r²SCAN run on cubic indium cobalt bismuth antimonide In4Co4BiSb3 (space group P-43m, cubic), uniaxially strained by -1% along [110] finished: density of states within about 0.4 eV of the Fermi level = 0.740 states/eV per atom, energy relative to the unstrained cell = 0.591 meV/atom, uniaxial stress, positive in tension = -0.984 GPa
HISS run on monoclinic lutetium aluminum tin oxide Lu2AlSn3O6 (space group C2/m, monoclinic), keeping the Lu2ScSn3O6 lattice finished: density of states within about 0.4 eV of the Fermi level = 0.107 states/eV per atom
TM run on orthorhombic iron nickel zinc carbide Fe3Ni3Zn2C2 (space group Fmmm, orthorhombic) finished: density of states within about 0.4 eV of the Fermi level = 0.683 states/eV per atom, spin polarisation near the Fermi level = -5.47 %, largest spin moment on one atom = 1.935 μB
BEEF-vdW run on tetragonal TiNb2Ni3 intermetallic (space group P4/mmm, tetragonal) finished: density of states within about 0.4 eV of the Fermi level = 1.113 states/eV per atom
mBEEF run on tetragonal palladium sulfide Pd4S (space group P-42_1c, tetragonal) finished: density of states within about 0.4 eV of the Fermi level = 0.558 states/eV per atom
r²SCAN run on CsCl-type RuTi finished: density of states within about 0.4 eV of the Fermi level = 0.249 states/eV per atom, shear modulus (Hill average) = 119.4 GPa, Young's modulus (Hill average) = 305.2 GPa, elastic constant C11 = 454.4 GPa, elastic constant C12 = 117.5 GPa, elastic constant C44 = 94.51 GPa
r²SCAN run on rhombohedral zirconium vanadium nitride ZrV2N3 (space group R32, rhombohedral) finished: density of states within about 0.4 eV of the Fermi level = 0.457 states/eV per atom
LDA run on rhombohedral FeLaO3 (space group R-3c, rhombohedral) finished: density of states within about 0.4 eV of the Fermi level = 0.648 states/eV per atom, spin polarisation near the Fermi level = -57.51 %, largest spin moment on one atom = 2.837 μB [lab value: FeLaO3 (Pnma): ordered moment = 4.4 μB (for Fe, at 110 K, by neutron diffraction, on a polycrystal)]
rVV10 run on VMoS3Se (space group P1) finished: density of states within about 0.4 eV of the Fermi level = 0.596 states/eV per atom, highest zone-centre vibration of the computed cell = 391.2 cm⁻¹
PBEsol run on Ti2TaMoNb2C6 (space group C2) finished: density of states within about 0.4 eV of the Fermi level = 0.342 states/eV per atom
r2SCAN+D4 run on trigonal AlBaP2O8 (space group P-3m1, trigonal) finished: density of states within about 0.4 eV of the Fermi level = 0.496 states/eV per atom
r²SCAN run on In4GaBSb6 (space group C222) finished: density of states within about 0.4 eV of the Fermi level = 0.058 states/eV per atom
HSE06 run on trigonal tungsten molybdenum aluminum carbide W3Mo3Al2C4 (space group P3m1, trigonal) finished: density of states within about 0.4 eV of the Fermi level = 0.593 states/eV per atom
r²SCAN run on orthorhombic indium bismuth oxide In2BiO2 (space group Fmmm, orthorhombic) finished: density of states within about 0.4 eV of the Fermi level = 0.293 states/eV per atom, highest zone-centre vibration of the computed cell = 606.4 cm⁻¹
PBEsol run on cubic ScAu4Sn intermetallic (space group F-43m, cubic) finished: density of states within about 0.4 eV of the Fermi level = 0.563 states/eV per atom, shear modulus (Hill average) = 16.56 GPa, Young's modulus (Hill average) = 47.62 GPa, elastic constant C11 = 134.8 GPa, elastic constant C12 = 123.3 GPa, elastic constant C44 = 32.48 GPa
AM05 run on rhombohedral lead germanide Pb3Ge11 (space group R3m, rhombohedral) finished: density of states within about 0.4 eV of the Fermi level = 0.128 states/eV per atom
r²SCAN run on tetragonal Ni2Al3 intermetallic (space group I4/mmm, tetragonal) finished: density of states within about 0.4 eV of the Fermi level = 0.257 states/eV per atom
HSE06 run on monoclinic LaY3PSbBi2 (space group Pm, monoclinic) finished: density of states within about 0.4 eV of the Fermi level = 0.115 states/eV per atom, energy of mixing from La4PSbBi2 and Y4PSbBi2 in the P2/m structure = 5.697 meV/atom
r²SCAN run on tetragonal CoNiZn2 intermetallic (space group I4/mmm, tetragonal) finished: density of states within about 0.4 eV of the Fermi level = 0.672 states/eV per atom, highest zone-centre vibration of the computed cell = 281.8 cm⁻¹
HSE06 run on rhombohedral ordered ScSe0.5S0.5 (space group R3m, rhombohedral) finished: density of states within about 0.4 eV of the Fermi level = 0.211 states/eV per atom
r2SCAN+rVV10 run on Sn3WSSe7 (space group Pm) finished: density of states within about 0.4 eV of the Fermi level = 0.264 states/eV per atom
r²SCAN run on monoclinic Y3Zn2CdIn6 intermetallic (space group C2/m, monoclinic), uniaxially strained by +1% along [010] finished: density of states within about 0.4 eV of the Fermi level = 0.336 states/eV per atom, energy relative to the unstrained cell = 0.725 meV/atom, uniaxial stress, positive in tension = 1.023 GPa
mTASK run on ZrMo2Se8 (space group C2/m) finished: density of states within about 0.4 eV of the Fermi level = 0.438 states/eV per atom
LDA run on orthorhombic TiAuAl intermetallic (space group Cmcm, orthorhombic) finished: density of states within about 0.4 eV of the Fermi level = 0.869 states/eV per atom
HSE06 run on orthorhombic MoPd2Ir intermetallic (space group Cmcm, orthorhombic) finished: density of states within about 0.4 eV of the Fermi level = 0.534 states/eV per atom, highest zone-centre vibration of the computed cell = 239.4 cm⁻¹, energy of mixing from MoIr3 and MoPd3 in the P63/mmc structure = 47.38 meV/atom
r²SCAN run on orthorhombic Pt2Cu3Ag3 intermetallic (space group Fmmm, orthorhombic) finished: density of states within about 0.4 eV of the Fermi level = 0.329 states/eV per atom, highest zone-centre vibration of the computed cell = 240.8 cm⁻¹
PBEsol run on tetragonal Ir5Pt intermetallic (space group P4/mmm, tetragonal) finished: density of states within about 0.4 eV of the Fermi level = 1.035 states/eV per atom
PBEsol run on monoclinic Ti3Co6Ni2Pt intermetallic (space group C2/m, monoclinic) finished: density of states within about 0.4 eV of the Fermi level = 1.006 states/eV per atom, spin polarisation near the Fermi level = -41.02 %, highest zone-centre vibration of the computed cell = 304.3 cm⁻¹, largest spin moment on one atom = 0.924 μB, energy of mixing from TiCo2Pt and TiCo2Ni in the P4/mmm structure = 12.50 meV/atom
PBEsol run on orthorhombic lead mercury tin telluride Pb3HgSn2Te6 (space group Amm2, orthorhombic) finished: density of states within about 0.4 eV of the Fermi level = 0.276 states/eV per atom
r2SCAN+rVV10 run on monoclinic In6N3S2O (space group C2/m, monoclinic) finished: density of states within about 0.4 eV of the Fermi level = 0.242 states/eV per atom
PBEsol run on orthorhombic strontium iridium germanide SrIrGe3 (space group Fmm2, orthorhombic) finished: density of states within about 0.4 eV of the Fermi level = 0.367 states/eV per atom, highest zone-centre vibration of the computed cell = 256.9 cm⁻¹
r²SCAN run on orthorhombic LaPt2Ag2 intermetallic (space group Fmmm, orthorhombic) finished: density of states within about 0.4 eV of the Fermi level = 0.359 states/eV per atom, highest zone-centre vibration of the computed cell = 186.6 cm⁻¹